Computed values

Within rigid-ion Morse (force field), CoSnO3 (space group R-3) is found to have a volume of 11.5 Å³ per atom. Within MACE-MPA-0 (machine-learned potential), BaSb2As2O11 (space group R-3m) is found to have a bulk modulus of 77 GPa. Within BEEF-vdW, Na3LiTe2 (space group P-4m2) is found to have a mean electron effective mass of 0.23 electron masses. Cu5Ga (space group Cmmm) (+1% biaxial strain in the (001) plane) was studied in r²SCAN, where its volume equals 12.0 Å³ per atom. MoNi3 (space group Pm-3n) was studied in r²SCAN, where its volume equals 11.7 Å³ per atom. Experiment gives MoNi3 (Pmmn) a volume of 11.90 Å³/atom (diffraction). Co3RuAl2 (space group P4mm) was studied in PBEsol+SOC, where its net magnetic moment equals 0.77 μB per atom. Within HSE, CdZnHg2STe3 (space group Amm2) (-2.4% biaxial strain in the (001) plane, other dimensions held) is found to have a calculated band gap of 0.75 eV. Within HSE, Cd2GeSe4 (space group I-42m) (+0.8% biaxial strain in the (001) plane) is found to have a calculated band gap of 2.29 eV. Within r²SCAN, Na3HF2 (space group Immm) is found to have a lowest optical phonon at the zone centre (negative if imaginary) of 158.9 cm⁻¹, a mean electronic relative permittivity of 2.090 and a long-wavelength refractive index (mean over directions) of 1.446. Sn2S3 (space group P-3m1) (on the lattice of Sn2Se3) was studied in r2SCAN+rVV10, where its density of states within about 0.2 eV of the Fermi level equals 0.207 states/eV per atom. trirutile MgTa2O6 was studied in RS-DDH, where its calculated smallest direct gap equals 4.959 eV. Experimentally, MgTa2O6 (P42/mnm) has a band gap of 4.28 eV (absorption edge in optical transmission). Within GW (G0W0@HSE06), AlSiTe3 (space group C2/m) (+1.5% biaxial strain in the (001) plane, other dimensions held) is found to have a calculated smallest direct gap of 2.051 eV. Within MVS, KBaSb (space group P63/mmc) is found to have a hole mass (harmonic mean over directions) of 0.226 m_e. Within HISS, InGa3N4 (space group R3m) is found to have a calculated band gap of 2.48 eV. In the lab, In0.25Ga0.75N (alloy, wurtzite, P63mc) shows a band gap of 2.71 eV (film, spectroscopic ellipsometry). Sr2PtH4 (space group I4/mmm) was studied in SevenNet-l3i5 (machine-learned potential) (remark: without LO-TO splitting), where its highest zone-center phonon frequency equals 2029 cm⁻¹. Within GGA-PBEsol, PdPt2As2 (space group R-3m) is found to have a bulk modulus of 161 GPa.